Calculated properties

Compound  Space group  System  Method  Result  experimental value
demicheleite-(I) (BiSI)  -  -  LAK  calculated lowest direct bandgap 2.30 eV  smallest direct gap = 1.63 eV (room-temperature photoluminescence peak)
L12 AlZr3  -  -  r²SCANh  aggregate shear modulus 63.2 GPa; isotropic Young's modulus 158 GPa; Poisson's ratio of a randomly oriented polycrystal 0.247; stiffness matrix element C11 163 GPa; stiffness matrix element C12 74.6 GPa; stiffness matrix element C13 74.6 GPa  Young's modulus = 135 GPa (L1_2)
Pb2V2O5(SeO3)2  P-1  on the r2SCAN structure  r²SCAN with independent particles and HSE06's gap, where absorption reaches 1 per μm  calculated opt. band gap 3.71 eV  Pb2V2O5(SeO3)2 (triclinic): band gap = 2.39 eV
FeI2  P-3m1  on the r2SCAN+U+rVV10 structure  r²SCANh  calculated energy band gap 1.98 eV  -
rock-salt LiCl  Fm-3m, #225  -  vdW-DF2  bulk modulus K 33 GPa  bulk modulus = 29.9 GPa (ultrasonic)
hexagonal GaInO3  -  -  DFT (PBEsol)  calculated energy band gap 1.50 eV  GaInO3 (β-Ga2O3 type, C2/m): band gap = 3.3 eV (approximate)
rock-salt SrS  Fm-3m  -  HSE06+D3  ω_max(Γ) with LO-TO splitting 302 cm^-1; ω_LO(Γ) 302 cm^-1  zone-centre LO phonon = 284 cm⁻¹ (NaCl type)
monoclinic ZrLi2O3  -  -  DFT (PBE)  lattice constant a 5.457 Å; lattice constant b 9.073 Å; c-axis length 5.456 Å; unit cell parameter beta 112.79 °  a = 5.422, b = 9.022, c = 5.419 Å (neutron powder diffraction, on the paper's own axes)
ThSi2-type USi2  -  -  vdW-DF-cx  ΔH_f -0.32 eV atom⁻¹  formation enthalpy = -129.7 kJ/mol (tetragonal, 298 K)
Sc-Au compound ScAu2  I4/mmm, #139  -  BEEF-vdW  lattice constant a 3.591 Å; c-axis length 8.915 Å  a = 3.508, c = 8.725 Å (MoSi2 type)
orthorhombic Co2Si  -  -  DFT (PBEsol)  atomic volume 10.2 Å³ per atom  volume = 10.89 Å³/atom (diffraction)
pyrite-type MnTe2  -  -  SCAN  calculated energy band gap 0.00 eV  -
B1 AgBr  -  -  RPBE  atomic volume 26.9 Å³ per atom  volume = 24.07 Å³/atom (diffraction)
W-Al compound WAl4  Cm, #8  -  PBE+D3  lattice constant a 5.220 Å; lattice constant b 17.612 Å; c-axis length 5.177 Å; unit cell parameter beta 99.80 °  -
cubic Na2S  -  -  optB88-vdW  ΔH_f -1.22 eV atom⁻¹  formation enthalpy = -372 kJ/mol (cubic, 298 K)
Sb2O3  Fd-3m  -  DFT (PBE)  lattice constant a 11.567 Å  a = 11.152 Å (senarmontite, cubic, 299 K)